Computed values

formula	space group	system	functional	remark	result	experimental value
As2Mg4O9	P-3c1	-2.4% (0001) biaxial strain	PET-OMAD-S (machine-learned potential)	-	volume 9.6 Å³/atom	-
Ge4HfO16Si2Sn	Cm	-1% (100) biaxial strain	PET-OMAD-S (machine-learned potential)	-	volume 9.6 Å³/atom	-
NaNbSe2	P63/mmc	-	GW (G₀W₀@PBE)	-	computed lowest direct bandgap 1.523 eV	-
SnGeGaSb3Te8	Pm	-2.4% uniaxial strain along [010]	PBE+D3(BJ)	doubtful	strain energy 2.504 meV atom⁻¹	-
C2Ca	I4/mmm	-	DFT (PBEsol)	-	volume 15.5 Å³/atom	C2Ca (P-1): volume = 16.32 Å³/atom (diffraction)
AsGaInP	Pmm2	-	PET-OMat-S (machine-learned potential)	-	elastic-constant Debye temperature T_D 298.7 K	-
Co2Fe3	C2/m	+2% (010) biaxial strain	PET-OMat-S (machine-learned potential)	-	volume 11.7 Å³/atom	-
Li8PbO6	R-3	-0.8% uniaxial strain along [0001]	DFT (r2SCAN)	-	computed band gap 3.14 eV	-
N2SiZn	P3m1	-	DFT (PBEsol)	-	lattice parameter along the a axis 3.044 Å; unit-cell parameter c 5.210 Å; ρ 4.825 g/cm³; avg. NN distance r_NN 1.781 Å; minimum first-shell distance around Si 1.654 Å; maximum distance from Si to its first-shell neighbors 1.654 Å	-
InGa3Se2S2	P3m1	at 3 GPa	optB86b-vdW	doubtful	electron effective mass m* 0.13 m_0	-
Mo6Ta	Fmmm	uniaxially strained by +3% along [010]	EAM (force field)	-	volume 16.1 Å³/atom	-
MoReS3Se	P3m1	+3% uniaxial strain along [1-100], other dimensions held	PBE+D3(BJ)	-	avg. NN distance r_NN 2.417 Å; minimum first-shell distance around Re 2.361 Å; maximum distance from Re to its first-shell neighbors 2.591 Å	-
K2O6TaV	P4/mmm	-	DFT (PBE)	without LO-TO splitting	highest phonon wavenumber at q = 0 (without LO–TO splitting) 745 cm-1	-
GeSiW	I4mm	-	PET-OMat-S (machine-learned potential)	without LO-TO splitting	highest phonon wavenumber at q = 0 (without LO–TO splitting) 349 cm-1	-
CoIrNiTi	Pmmm	-	DFT (PBEsol)	without LO-TO splitting	highest phonon wavenumber at q = 0 (without LO–TO splitting) 266 cm-1	-
Al4InN6P	P3m1	-	DFT-LDA	-	volume 11.1 Å³/atom	-
beta-SiZr	Cmcm	-	DFT (PBE)	-	volume 17.7 Å³/atom	volume = 17.49 Å³/atom (diffraction)
CdO7Si2Sn	C2	-0.75% (001) biaxial strain	DFT (PBE)	-	hole eff. mass (directional harmonic avg.) 1.892 m_0; strain energy 0.988 meV atom⁻¹; average in-plane stress (tensile positive) -1.497 GPa	-
wurtzite InN	P63mc	-	PBE+D3	-	volume 16.0 Å³/atom	volume = 15.39 Å³/atom (diffraction)
Ge3SeTe2	C2/m	under an applied pressure of 3 GPa	DFT (PBEsol)	-	computed band gap 0.00 eV	-
RuCo2PtAl4	Cmmm	-	SevenNet-0 (machine-learned potential)	-	G_Hill 54.71 GPa; polycrystalline Young's modulus (Hill) 150.0 GPa; Poisson's ratio (Hill) 0.371; longitudinal sound speed in the polycrystalline material 5.617 km/s; v_t (polycrystal) 2.545 km/s; elastic-constant Debye temperature T_D 365.0 K	-
CSeZnZr	P3m1	-	DFT (PBE)	doubtful	hole eff. mass (directional harmonic avg.) 1.430 m_0	-
BCrMgO4	Ccc2	-	DFT (r2SCAN)	-	maximum spin magnetic moment on a single atom 2.750 μ_B	-
GaGe2SbTe5	P3m1	-	rev-vdW-DF2	-	lattice parameter along the a axis 4.195 Å; unit-cell parameter c 16.72 Å; ρ 6.352 g/cm³; avg. NN distance r_NN 2.927 Å; minimum first-shell distance around Ga 2.786 Å; maximum distance from Ga to its first-shell neighbors 3.091 Å	-